Computed values

Task: estimate the PBE+SOC result for rock salt sodium chloride.
Answer: theoretical smallest direct gap 5.012 eV
Measurements on it find a band gap of 8.8 eV (cubic).

Task: estimate the HSE03 result for HfPtS2Se2 [P2/m] (+3.38% shear strain between [001] and [010]).
Answer: theoretical smallest direct gap 1.318 eV

Task: estimate the HSE06@PBE result for Ga$_{2}$O$_{3}$ (gallium oxide) [R-3c, rhombohedral] (cell parameters taken from Al$_{2}$O$_{3}$).
Answer: theoretical smallest direct gap 5.934 eV
In the lab, unstrained Ga2O3 (α (corundum), R-3c) shows a smallest direct gap of 5.3 eV.

Q: What does LAK give for In2GaAlS6 [P-6m2]?
A: The theoretical smallest direct gap is 1.284 eV.

Task: estimate the PW91 result for BrCl$_{2}$Na$_{3}$ [I4/mmm, tetragonal] ((110) plane strained biaxially by +3%).
Answer: theoretical smallest direct gap 4.468 eV

Task: estimate the PW91 result for tetragonal lead titanate (biaxially strained by -1.5% in the (110) plane, cell otherwise fixed).
Answer: theoretical smallest direct gap 2.111 eV

Task: estimate the HSE06@PBE result for a sheet of BiGaSe$_{2}$Te (cell parameters taken from BiSbSe$_{2}$Te).
Answer: theoretical smallest direct gap 0.841 eV

Task: estimate the PW91 result for K$_{2}$NbO$_{6}$Ta [R3m, rhombohedral] ((0001) plane strained biaxially by +1.5%).
Answer: theoretical smallest direct gap 2.251 eV

Q: What does rev-vdW-DF2 give for CuPt-type AlInP$_{2}$ (+2.25% [11-20] uniaxial strain, lateral dimensions fixed)?
A: The theoretical smallest direct gap is 1.170 eV.
Experiment gives Al0.5In0.5P (alloy, F-43m) a smallest direct gap of 2.69 eV (film, 5 K).

Task: estimate the r2SCAN meta-GGA result for Ga$_{2}$N$_{3}$Y [P-3m1, trigonal].
Answer: theoretical smallest direct gap 1.863 eV

Task: estimate the r2SCAN meta-GGA result for ScTaO$_{4}$ (scandium tantalate) [Pnc2, orthorhombic].
Answer: theoretical smallest direct gap 4.151 eV

Q: What does DFT (PBE) give for NbSe$_{5}$Ta [Cm, monoclinic]?
A: The theoretical smallest direct gap is 0.678 eV.

Task: estimate the GW (G₀W₀@PBE) result for half-Heusler lithium zinc phosphide ((001) plane strained biaxially by +1%).
Answer: theoretical smallest direct gap 2.085 eV

Q: What does HSE06@PBE give for CaBe2As2 [P-3m1]?
A: The theoretical smallest direct gap is 2.259 eV.

Task: estimate the HSEsol result for ZrTiO4 [I-4m2] (+3% uniaxial strain along [001]).
Answer: theoretical smallest direct gap 3.922 eV
Experiment gives unstrained ZrTiO4 (alloy, Pbcn) a band gap of 3.65 eV (diffuse reflectance at room temperature).

Task: estimate the DFT-LDA result for Sn5MgO6 [P4mm].
Answer: theoretical smallest direct gap 1.360 eV